Compound & Symmetry & Case & experiment & Functional & Remark & Result \\
\hline
TiCrCuO₄ & P2/m & - & - & r2SCAN+U & - & ΔE_f -2.30 eV atom⁻¹ \\
CrOHCl₂ & Fddd & - & - & r2SCAN+U & - & largest altermagnetic band splitting 0.20 eV; average AM spin splitting 0.039 eV; energy by which the lowest altermagnetic ordering is favored over its best non-AM competitor 2.7 meV per magnetic atom \\
cubic cesium iodide & - & - & - & r2SCANh & - & net magnetization 0.00 μB per atom \\
Al₃RhFe₂ & C2/m & - & - & r²SCAN & - & bulk modulus B 144 GPa \\
chromium diboride & R3̄m & - & CrB2 (hexagonal C32 (AlB2-type), P6/mmm): ordered moment = 0.5 μB (single crystal, for Cr, neutron scattering) & r²SCAN & - & maximum on-site magnetic moment 1.79 Bohr magnetons; magnetic polarization J 0.00 T; absolute spin polarisation at the Fermi level 0.00 %; energy gain of the FM state over the most stable alternative spin configuration -48 meV per magnetic atom \\
NbSnCoO₆ & P4₂nm & - & - & r2SCAN+U+rVV10 & - & density ρ 6.27 g/cm³; signed distance to the hull of all other phases (positive above) 74 meV/atom \\
ordered W₀.₅Mo₀.₅O₃ & I2₁2₁2₁ & - & - & HSE & - & ΔE_f -1.97 eV atom⁻¹ \\
BaBe(BF4)F3 & P21 & (001) surface & - & r²SCAN & - & surface energy γ 0.26 J/m² \\
antiperovskite Mn3CuN & Pm-3m & - & - & r2SCAN, by a search for non-collinear orders & - & total magnetization from a noncollinear calculation 6.29 μB per formula unit \\
LiSbBr₄ & P2/m & - & - & HSE & - & computed min. direct gap 2.74 eV; computed band gap with SOC 2.32 eV \\
MoPtMgO₆ & P1̄ & - & - & r2SCAN+rVV10 & - & net magnetization 0.00 μB per atom \\
Ti₂NiLa₄N₇ & Immm & - & - & r²SCAN & the magnetic order is undecided & net magnetization 0.00 μB per atom \\
Fe₃Mg₂LiTe₆ & P3̄1m & - & - & r²SCAN & - & net magnetization 0.00 μB per atom \\
Mn₂W & P6₃/mmc & - & - & r²SCAN & - & ΔE_f 0.10 eV atom⁻¹ \\
GaCr₃Ti₃Ge₂ & P6̄2m & - & - & r²SCAN & - & maximum on-site magnetic moment 2.32 Bohr magnetons; magnetic polarization J 0.41 T; absolute spin polarisation at the Fermi level 2 %; energy gain of the FM state over the most stable alternative spin configuration 104.7 meV per magnetic atom \\
Fe₃BaRbO₆ & C222₁ & - & - & r²SCAN & - & ΔE_f -1.91 eV atom⁻¹ \\
AgCs₃O & Pm3̄m & - & - & r²SCAN & - & density ρ 4.31 g/cm³; signed distance to the hull of all other phases (positive above) 108 meV/atom; energy of cohesion 2.15 eV atom⁻¹ \\
GaCrMoTe4 & P3m1 & - & - & r2SCAN+rVV10 & the magnetic order is undecided & net magnetization 0.45 μB per atom \\
Pt3Ge5 & P4/mmm & - & - & r²SCAN & - & ΔE_f -0.08 eV atom⁻¹ \\
IrOsTa & Imm2 & - & - & r²SCAN & - & ΔE_f -0.21 eV atom⁻¹ \\
RuNpMgO₆ & P4₂nm & - & - & r²SCAN & - & net magnetization 0.00 μB per atom \\
Ga₇C & P6₃/mmc & - & - & r²SCAN & - & ΔE_f 0.28 eV atom⁻¹ \\
Ga₂Mn₆Ge & C2/m & - & - & r²SCAN & the magnetic order is undecided & maximum on-site magnetic moment 3.85 Bohr magnetons; magnetic polarization J 0.00 T; absolute spin polarisation at the Fermi level 0.00 %; energy gain of the FM state over the most stable alternative spin configuration -96 meV per magnetic atom \\
ZrNbMoN5 & P-1 & - & - & r²SCAN & - & average volume per atom 13.3 Å³ per atom \\
Hf₇Si & P2₁/m & - & - & r²SCAN & - & average volume per atom 21.1 Å³ per atom \\
VMnZn₃N₄ & Cm & - & - & r²SCAN & - & maximum on-site magnetic moment 3.65 Bohr magnetons; magnetic polarization J 0.00 T; absolute spin polarisation at the Fermi level 0.00 %; energy gain of the FM state over the most stable alternative spin configuration -132 meV per magnetic atom \\
FeMoF6 & Imma & (001) surface & - & r2SCAN+U & - & surface energy γ 0.47 J/m² \\
NiMnYSi₂ & P4/nmm & - & - & r²SCAN & - & ΔE_f -0.76 eV atom⁻¹ \\
Co3In & P4/nmm & - & - & r²SCAN & the magnetic order is undecided & net magnetization 1.29 μB per atom \\
NbZrTh₂Sb₂ & Immm & - & - & r2SCAN, at 300 K with vibrations & - & V(300 K) from r2SCAN with phonon contributions 26.45 Å³ per atom \\
11 Å tobermorite (Ca₅Si₆O₁₇·5H₂O) & Cm & - & - & HSE & - & computed min. direct gap 6.23 eV \\
(110)-oriented Ga₂BiOF₇ surface & Imm2 & - & - & r²SCAN & - & surface energy γ 0.38 J/m² \\